DFT results

Formula  Symmetry  Case  measured  Functional  Remark  Result
Ru2Co2PtAl5  P4mm  +1.2% uniaxial strain along [001]  -  DFT (PBE)  -  lattice parameter a 2.974 Å; unit-cell edge length c 14.81 Å; ρ 8.241 g/cm3; average distance from each atom to its closest neighbor 2.541 Å; min. Pt–1NN distance 2.654 Å; maximum first-shell Pt–neighbour separation r_max 3.089 Å
LuYCo8B8  P-4m2  -  -  DFT (PBE)  -  lattice parameter a 4.990 Å; unit-cell edge length c 6.944 Å
WReS₂Se₂  P6̄m2  +0.75% (0001) biaxial strain  -  r2SCAN+D3(BJ)  -  lattice parameter a 3.212 Å; unit-cell edge length c 12.75 Å; ρ 8.630 g/cm3; average distance from each atom to its closest neighbor 2.468 Å; min. W–1NN distance 2.417 Å; maximum first-shell W–neighbour separation r_max 2.417 Å
GeSiO₄  C2  uniaxial [100] strain of +1.2%  -  DFT (PBE)  -  lattice parameter a 9.118 Å; lattice constant b 5.098 Å; unit-cell edge length c 8.479 Å; ρ 2.776 g/cm3; average distance from each atom to its closest neighbor 1.683 Å; min. O–1NN distance 1.624 Å
WMo₃Te₈  Imm2  uniaxial [001] strain of +1.5%  -  rVV10  -  lattice parameter a 3.587 Å; lattice constant b 28.36 Å; unit-cell edge length c 6.327 Å; ρ 7.702 g/cm3; average distance from each atom to its closest neighbor 2.766 Å; min. W–1NN distance 2.769 Å
IrMoO5  Amm2  -1.2% biaxial strain in the (001) plane  -  r2SCAN meta-GGA  -  lattice parameter a 3.717 Å; lattice constant b 3.875 Å; unit-cell edge length c 12.45 Å; ρ 6.819 g/cm3; average distance from each atom to its closest neighbor 1.870 Å; min. Ir–1NN distance 1.859 Å
Si3Ge3N8  Pm  -  -  DFT (PBEsol)  -  lattice parameter a 7.815 Å; lattice constant b 2.995 Å; unit-cell edge length c 7.845 Å; ρ 4.313 g/cm3; average distance from each atom to its closest neighbor 1.762 Å; conventional unit cell angle β 119.7 °
PtPdSi₂  P2₁/m  uniaxial [001] strain of +2.4%  -  DFT (PBEsol)  -  lattice parameter a 5.527 Å; lattice constant b 3.511 Å; unit-cell edge length c 6.110 Å; ρ 10.02 g/cm3; average distance from each atom to its closest neighbor 2.428 Å; min. Pt–1NN distance 2.435 Å
TaWSe₄  -  two-dimensional crystal, uniaxial strain εyy = +2%, y in-plane and ⊥ shortest lattice vector  -  DFT (PBE)  -  lattice parameter a 3.390 Å; lattice constant b 6.021 Å; average distance from each atom to its closest neighbor 2.574 Å; thickness between the outermost atoms 3.361 Å; min. Ta–1NN distance 2.590 Å; maximum first-shell Ta–neighbour separation r_max 2.627 Å
ZrTiSi₄  F222  uniaxial [010] strain of +1.6%  -  DFT (PBE)  -  lattice parameter a 4.962 Å; lattice constant b 8.648 Å; unit-cell edge length c 8.788 Å; ρ 4.429 g/cm3; average distance from each atom to its closest neighbor 2.607 Å; min. Ti–1NN distance 2.638 Å
γ-CuI  F4̄3m  zinc-blende starting geometry  a = 6.04 Å (cF8), density = 5.71 g/cm³ (marshite, X-ray density from cell)  PBE+D3(BJ)  -  lattice parameter a 5.971 Å; ρ 5.942 g/cm3; average distance from each atom to its closest neighbor 2.585 Å; closest interatomic contact involving copper 2.585 Å
KCaWNbO₆  F4̄3m  pressure: 5 GPa  -  r2SCAN meta-GGA  -  lattice parameter a 7.876 Å; ρ 6.145 g/cm3; average distance from each atom to its closest neighbor 2.119 Å; min. W–1NN distance 1.948 Å; maximum first-shell W–neighbour separation r_max 1.948 Å; volume change -2.284 %
LiNbO₂S  Cc  +2.25% (001) biaxial strain  -  DFT (PBEsol)  -  lattice parameter a 9.737 Å; lattice constant b 5.777 Å; unit-cell edge length c 6.076 Å; ρ 4.031 g/cm3; average distance from each atom to its closest neighbor 2.019 Å; min. Nb–1NN distance 1.845 Å
stephanite (Ag₅SbS₄)  -  -1% (010) biaxial strain  Ag5SbS4 (Cmc21): a = 7.833, b = 12.458, c = 8.527 Å (single crystal, 293 K, single-crystal X-ray diffraction, on the paper's own axes); unstrained Ag5SbS4 (stephanite, Cmc21): density = 6.2 g/cm³  DFT (PBEsol)  -  lattice parameter a 7.612 Å; lattice constant b 12.28 Å; unit-cell edge length c 8.475 Å; ρ 6.617 g/cm3; average distance from each atom to its closest neighbor 2.476 Å; min. S–1NN distance 2.456 Å
RbAu5  P6/mmm  -  a = 5.76, c = 4.448 Å (diffraction)  r2SCAN meta-GGA  -  lattice parameter a 5.845 Å; unit-cell edge length c 4.461 Å; ρ 13.47 g/cm3; average distance from each atom to its closest neighbor 2.893 Å; min. Au–1NN distance 2.797 Å; maximum first-shell Au–neighbour separation r_max 2.922 Å
SbTaAs2I2  P3m1  at 4 GPa  -  PBE+D3(BJ)  -  lattice parameter a 3.604 Å; unit-cell edge length c 13.04 Å; ρ 8.001 g/cm3; average distance from each atom to its closest neighbor 2.752 Å; mean distance between the I site and its first-shell neighbors 3.340 Å
Mn₃TeO₆  R3̄  -  a = 8.875, c = 10.68 Å (Mg3TeO6 type, X-ray diffraction)  PBE+U  -  lattice parameter a 8.984 Å; unit-cell edge length c 10.85 Å
W₃MoO₁₂  P4/mmm  -  -  DFT (PBEsol)  -  lattice parameter a 7.607 Å; unit-cell edge length c 3.804 Å; ρ 6.332 g/cm3; average distance from each atom to its closest neighbor 1.900 Å; min. Mo–1NN distance 1.897 Å; maximum first-shell Mo–neighbour separation r_max 1.902 Å
AlN  Fm3̄m  uniaxial [111] strain of -1%  unstrained AlN (Fm-3m): a = 4.045 Å (powder); unstrained AlN (wurtzite, P63mc): density = 3230 kg/m³ (300 K)  DFT (PBEsol)  -  lattice parameter a 4.044 Å; ρ 4.118 g/cm3; average distance from each atom to its closest neighbor 2.022 Å; min. N–1NN distance 2.022 Å; maximum first-shell N–neighbour separation r_max 2.022 Å; average transverse strain 0.088 %
LiAgCSe₃  Cc  pressure: 6 GPa  -  DFT (PBEsol)  -  lattice parameter a 10.50 Å; lattice constant b 6.134 Å; unit-cell edge length c 7.339 Å; ρ 5.594 g/cm3; average distance from each atom to its closest neighbor 2.068 Å; min. Li–1NN distance 2.503 Å
Mg₃Al₄  C2/m  +1% (001) biaxial strain  -  DFT-LDA  -  lattice parameter a 9.877 Å; lattice constant b 2.974 Å; unit-cell edge length c 8.758 Å; ρ 2.343 g/cm3; average distance from each atom to its closest neighbor 2.901 Å; min. Al–1NN distance 2.878 Å
TaNb₂MoCo₈  R3m  +1% (0001) biaxial strain  -  DFT (PBEsol)  -  lattice parameter a 4.723 Å; unit-cell edge length c 22.77 Å; ρ 10.58 g/cm3; average distance from each atom to its closest neighbor 2.441 Å; min. Nb–1NN distance 2.645 Å; maximum first-shell Nb–neighbour separation r_max 2.961 Å
Al₄Te₂SeS  P3m1  uniaxial [11̄00] strain of +1%  -  PBE+D3(BJ)  -  lattice parameter a 3.882 Å; unit-cell edge length c 16.42 Å; ρ 3.696 g/cm3; average distance from each atom to its closest neighbor 2.519 Å; min. Se–1NN distance 2.490 Å; maximum first-shell Se–neighbour separation r_max 2.498 Å
TiRuO₃  R3c  -  -  DFT-LDA  -  lattice parameter a 4.730 Å; unit-cell edge length c 15.12 Å; ρ 6.696 g/cm3; average distance from each atom to its closest neighbor 1.954 Å
face-centered cubic Cu  -  -  a = 3.6 Å (fcc, 293 K)  DFT (PBE)  doubtful  lattice parameter a 3.619 Å
In3GaAl2N6  P3m1  +1.5% uniaxial strain along [1-100]  -  DFT (PBEsol)  -  lattice parameter a 3.359 Å; unit-cell edge length c 32.65 Å; ρ 5.807 g/cm3; average distance from each atom to its closest neighbor 1.980 Å; min. Ga–1NN distance 1.926 Å; maximum first-shell Ga–neighbour separation r_max 2.026 Å
HfZrTiGeO8  I-4  +2% biaxial strain in the (001) plane  -  DFT (PBE)  -  lattice parameter a 5.044 Å; unit-cell edge length c 10.41 Å; ρ 6.499 g/cm3; average distance from each atom to its closest neighbor 1.901 Å; min. Hf–1NN distance 2.154 Å; maximum first-shell Hf–neighbour separation r_max 2.289 Å
Na₂CoAlF₇  Imma  -  -  PBE+U  -  lattice parameter a 7.171 Å; lattice constant b 10.28 Å; unit-cell edge length c 7.464 Å
CaCuOS  Pmmm  -  -  DFT (PBE)  -  lattice parameter a 3.695 Å; lattice constant b 4.061 Å; unit-cell edge length c 4.474 Å; ρ 3.752 g/cm3; average distance from each atom to its closest neighbor 2.261 Å
Ta₃Nb₄VN₈  Cm  -1.2% (001) biaxial strain  -  r2SCAN meta-GGA  -  lattice parameter a 16.04 Å; lattice constant b 2.893 Å; unit-cell edge length c 7.653 Å; ρ 10.78 g/cm3; average distance from each atom to its closest neighbor 2.171 Å; min. Ta–1NN distance 2.163 Å
WMoGe₂Si₂  Cmmm  -  -  DFT (PBE)  -  lattice parameter a 4.649 Å; lattice constant b 8.078 Å; unit-cell edge length c 4.640 Å; ρ 9.171 g/cm3; average distance from each atom to its closest neighbor 2.644 Å; min. Mo–1NN distance 2.663 Å
Cd₅ZnSSe₅  Pm  -  -  DFT (PBE)  -  lattice parameter a 7.448 Å; lattice constant b 4.281 Å; unit-cell edge length c 10.55 Å; ρ 5.203 g/cm3; average distance from each atom to its closest neighbor 2.594 Å; conventional unit cell angle β 90.02 °